NiAs-type SnPt (space group P63/mmc), biaxially strained by -2.4% in the (0001) plane
functional: PBEsol
density of electronic states g(E) within roughly 0.2 eV on either side of the Fermi level: 0.378 states/eV per atom
mean Fermi speed: 9.109 10⁵ m/s
directionally averaged bare plasma frequency: 7.316 eV
Drude plasma frequency for light polarized in the basal plane: 7.936 eV
ωp ∥ c: 5.885 eV
(ρλ)_avg over directions: 10.09 10⁻¹⁶ Ω m²

L12 LuAl3 (space group Pm-3m)
functional: PBE
density of electronic states g(E) within roughly 0.2 eV on either side of the Fermi level: 0.319 states/eV per atom

L10 IrNb
functional: PBE
density of electronic states g(E) within roughly 0.2 eV on either side of the Fermi level: 0.794 states/eV per atom
mean Fermi speed: 6.337 10⁵ m/s
directionally averaged bare plasma frequency: 7.931 eV
Drude plasma frequency for light polarized in the basal plane: 7.977 eV
ωp ∥ c: 7.839 eV
(ρλ)_avg over directions: 5.733 10⁻¹⁶ Ω m²

ZnNaSb (space group P4/nmm)
functional: LDA
density of electronic states g(E) within roughly 0.2 eV on either side of the Fermi level: 0.083 states/eV per atom

fcc Ir, pressure: 5 GPa
functional: r2SCAN
density of electronic states g(E) within roughly 0.2 eV on either side of the Fermi level: 0.858 states/eV per atom
mean Fermi speed: 8.320 10⁵ m/s
directionally averaged bare plasma frequency: 10.91 eV
(ρλ)_avg over directions: 3.707 10⁻¹⁶ Ω m²
experimental value: Ir (Fm-3m): product of resistivity and mean free path = 3.8 10⁻¹⁶ Ω m² (film, 295 K, by Fuchs' model, Fuchs-Sondheimer fit of resistivity against thickness)

Zr2VCN2 (space group P3m1)
functional: PBE
density of electronic states g(E) within roughly 0.2 eV on either side of the Fermi level: 0.406 states/eV per atom

W2Ge3 (space group I4/mmm)
functional: LAK
density of electronic states g(E) within roughly 0.2 eV on either side of the Fermi level: 0.472 states/eV per atom

B2 CoAl (space group Pm-3m), +2.25% biaxial strain in the (111) plane, other dimensions held
functional: r2SCAN
density of electronic states g(E) within roughly 0.2 eV on either side of the Fermi level: 0.392 states/eV per atom
mean Fermi speed: 3.037 10⁵ m/s
directionally averaged bare plasma frequency: 3.658 eV
Drude plasma frequency for light polarized in the basal plane: 3.662 eV
ωp ∥ c: 3.649 eV
(ρλ)_avg over directions: 20.32 10⁻¹⁶ Ω m²

ZnLa (space group Pm-3m)
functional: r2SCAN
density of electronic states g(E) within roughly 0.2 eV on either side of the Fermi level: 1.004 states/eV per atom
mean Fermi speed: 4.113 10⁵ m/s

hexagonal close-packed Ag, +3% uniaxial deformation along [1-100], cell otherwise fixed
functional: PBEsol
density of electronic states g(E) within roughly 0.2 eV on either side of the Fermi level: 0.292 states/eV per atom
mean Fermi speed: 12.86 10⁵ m/s
directionally averaged bare plasma frequency: 8.915 eV
(ρλ)_avg over directions: 8.482 10⁻¹⁶ Ω m²
axial stress under uniaxial loading (tensile positive): 4.545 GPa
experimental value: unstrained Ag (Fm-3m): plasma energy = 9.17 eV (Drude fit to measured dielectric function)

Ni2YB2C (space group I4/mmm), (001) biaxial strain, ε∥ = -3%, ε⊥ = 0
functional: r2SCAN
density of electronic states g(E) within roughly 0.2 eV on either side of the Fermi level: 0.462 states/eV per atom
directionally averaged bare plasma frequency: 4.905 eV
Drude plasma frequency for light polarized in the basal plane: 4.956 eV
ωp ∥ c: 4.801 eV
(ρλ)_avg over directions: 9.480 10⁻¹⁶ Ω m²
in-plane ρλ product: 9.532 10⁻¹⁶ Ω m²
experimental value: unstrained Ni2YB2C (I4/mmm): plasma energy = 4.25 eV (reflectance and EELS)

rock-salt TiC (space group Fm-3m)
functional: PBE
density of electronic states g(E) within roughly 0.2 eV on either side of the Fermi level: 0.151 states/eV per atom
mean Fermi speed: 5.676 10⁵ m/s
directionally averaged bare plasma frequency: 3.582 eV
(ρλ)_avg over directions: 23.44 10⁻¹⁶ Ω m²

Sc2C (space group P-3m1)
functional: r2SCAN
density of electronic states g(E) within roughly 0.2 eV on either side of the Fermi level: 0.761 states/eV per atom
mean Fermi speed: 2.226 10⁵ m/s
directionally averaged bare plasma frequency: 2.583 eV
Drude plasma frequency for light polarized in the basal plane: 2.920 eV
ωp ∥ c: 1.722 eV
(ρλ)_avg over directions: 18.91 10⁻¹⁶ Ω m²

Hf2ZrC3 (space group Immm), same cell size and shape as ZrTa2C3
functional: PBE
density of electronic states g(E) within roughly 0.2 eV on either side of the Fermi level: 0.140 states/eV per atom

Cu2Ge (space group P4/nmm), same cell size and shape as Cu2Sb
functional: PBEsol
density of electronic states g(E) within roughly 0.2 eV on either side of the Fermi level: 0.399 states/eV per atom

MoSi2-type CuHf2
functional: PBEsol
density of electronic states g(E) within roughly 0.2 eV on either side of the Fermi level: 0.498 states/eV per atom
mean Fermi speed: 4.200 10⁵ m/s
GH: 60.76 GPa
isotropic Young's modulus in the Voigt–Reuss–Hill (VRH) scheme: 157.9 GPa
C11: 218.8 GPa
C12: 76.85 GPa